B2 CuPd, +1.5% isotropic strain within the (110) plane by PBEsol -> density 10.69 g/cm³, mean distance to the nearest neighbour 2.555 Å, shortest distance from Cu to its first shell of neighbours 2.555 Å, longest distance from Cu to its first shell of neighbours 2.603 Å, strain normal to the (110) plane -1.309 %
α-Sn (Fd-3m), at 4 GPa by LDA -> volume 32 Å³ per atom [experiment: Sn (Fd-3m) at ambient pressure: volume = 34.19 Å³/atom (diffraction)]
hcp Sc (P63/mmc) by r2SCAN -> volume 25 Å³ per atom [experiment: volume = 24.81 Å³/atom (diffraction)]
W2TaTi (#99) by r2SCAN -> volume 17 Å³ per atom
antifluorite Mg2Si, +3% strain along [001], no Poisson relaxation by PET-OMat-S (machine-learned potential) -> energy relative to the unstrained cell 7.198 meV/atom, uniaxial stress, positive in tension 3.330 GPa
ordered ZnSe0.5Te0.5 (#115), -2.4% isotropic strain within the (001) plane by PBE0@PBE -> calculated smallest direct gap 2.578 eV [experiment: unstrained ZnSe0.5Te0.5 (alloy, F-43m): band gap = 2.3 eV]
alpha-quartz SiO2 (#152), +3.6% strain applied along the [0001] axis by HSE06@PBE -> calculated band gap 7.6 eV [experiment: unstrained SiO2 (quartz, P3121): band gap = 9.0 eV (approximate)]
rutile SnO2, at a pressure of 12 GPa by GLLB-SC -> calculated band gap 3.8 eV [experiment: SnO2 (P42/mnm) at ambient pressure: band gap = 3.47 eV (298 K)]
ZnSr2N2 (#139), at a pressure of 5 GPa by PBE+D4 -> volume 18 Å³ per atom [experiment: ZnSr2N2 (I4/mmm) at ambient pressure: volume = 19.24 Å³/atom (diffraction)]
cubic FeVSb by BLYP -> volume 17 Å³ per atom
HfTiGe2 (P4/mmm) by PBEsol -> energy of formation -0.6 eV per atom
hcp Cd by PBE+SOC -> density of states within about 0.2 eV of the Fermi level 0.286 states/eV per atom, mean Fermi velocity 11.90 10⁵ m/s
Lu (P63/mmc) by PBE -> density of states within about 0.2 eV of the Fermi level 1.734 states/eV per atom, mean Fermi velocity 2.901 10⁵ m/s
AlLaGe (#109) by revPBE+D3(BJ) (remark: doubtful) -> density of states within about 0.2 eV of the Fermi level 0.172 states/eV per atom
h-ScN (#194) by BLYP -> hole mass (harmonic mean over directions) 0.344 m_e
AlB2-type YB2 (#191), -1.5% isotropic strain within the (10-10) plane by PBEsol -> volume 12 Å³ per atom [experiment: unstrained YB2 (P6/mmm): volume = 11.98 Å³/atom (diffraction)]
K2PtCl6-type ZrRb2Cl6 by PBEsol -> volume 29 Å³ per atom [experiment: volume = 29.29 Å³/atom (diffraction)]
delafossite GaCuO2 (#166), at a pressure of 5 GPa by PBEsol -> volume 11 Å³ per atom [experiment: GaCuO2 (R-3m) at ambient pressure: volume = 11.32 Å³/atom (diffraction)]
fluorite-type Al2Au, -1% isotropic strain within the (001) plane by LDA -> density of states within about 0.2 eV of the Fermi level 0.299 states/eV per atom, mean Fermi velocity 10.82 10⁵ m/s, energy relative to the unstrained cell 1.380 meV/atom, mean in-plane stress, positive in tension -1.288 GPa
perovskite TaKO3, -3.6% isotropic strain within the (001) plane by HSE06@PBE -> calculated smallest direct gap 4.587 eV [experiment: unstrained TaKO3 (Pm-3m): smallest direct gap = 4.35 eV (single crystal, spectroscopic ellipsometry)]
diamond-cubic Ge by PET-OMAD-S (machine-learned potential) (remark: without LO-TO splitting) -> top optical phonon 284 cm⁻¹ [experiment: highest zone-centre phonon = 300.7 cm⁻¹ (diamond, single crystal, 298 K, Raman scattering)]
MoSiC2 (#186) by PBEsol -> lowest optical phonon at the zone centre (negative if imaginary) 75.89 cm⁻¹
D022 TiAl3 (I4/mmm), +1.5% biaxial strain in the (001) plane, other dimensions held by LDA -> lowest optical phonon at the zone centre (negative if imaginary) 197.3 cm⁻¹
rutile MgF2 (P42/mnm), at 3 GPa by PBEsol -> bulk modulus 115 GPa [experiment: MgF2 (tetragonal, P42/mnm) at ambient pressure: bulk modulus = 101.32 GPa]